Dy<sub>3</sub>LaS<sub>6</sub> (space group P2<sub>1</sub>/m) by r2SCAN → electron effective mass along the b axis 0.45 m₀, electron effective mass at 15° from c* 0.87 m₀, electron effective mass at 15° from the a axis 1.4 m₀
AlCr<sub>3</sub>Ta<sub>2</sub> (space group R-3m) by r2SCAN → stiffness matrix element C<sub>11</sub> 368 GPa, stiffness matrix element C<sub>12</sub> 201 GPa, stiffness matrix element C<sub>13</sub> 127 GPa, stiffness matrix element C<sub>33</sub> 413 GPa, stiffness matrix element C<sub>44</sub> 108 GPa, stiffness matrix element C<sub>14</sub> 7.3 GPa
L12 Ni<sub>3</sub>Pt (space group Pm-3m) by r2SCAN → slope of ln(magnetic moment) vs. ln(volume) 0.87, incompressibility K 224 GPa
Sr4Ag3Al (space group Pmm2) by r2SCAN → enthalpy of formation -0.24 eV per atom
tetradymite-type Bi<sub>2</sub>SeTe<sub>2</sub> (space group R-3m) by r2SCAN+rVV10 → dE_g/dP -150 meV/GPa, calculated volume deformation potential of the band gap a<sub>V</sub> 4.15 eV, calculated direct band gap deformation potential ∂E<sub>g</sub>,dir/∂ln V 4.15 eV, incompressibility K 27.7 GPa [measured: Bi2SeTe2 (alloy, R-3m): bulk modulus = 38.3 GPa (synchrotron powder diffraction)]
Zr5Sn3B (space group P63/mcm) by r2SCAN → absorption cross section per particle volume (C<sub>abs</sub>/V) for a small sphere immersed in water, 400 to 700 nm 12 μm²/μm³, absorption cross section per particle volume (C<sub>abs</sub>/V) for a small sphere immersed in water, 700 to 1350 nm 5.3 μm²/μm³
LiCaAlN2 (space group P21/c) by r2SCAN → dE_g/dP -1.4 meV/GPa, calculated volume deformation potential of the band gap a<sub>V</sub> 0.16 eV, calculated direct band gap deformation potential ∂E<sub>g</sub>,dir/∂ln V -0.24 eV, incompressibility K 118 GPa
CoO<sub>6</sub>Sr<sub>2</sub>Ti (space group P4/mmm) by r2SCAN+U → magnetization M 0.30 μ_B/atom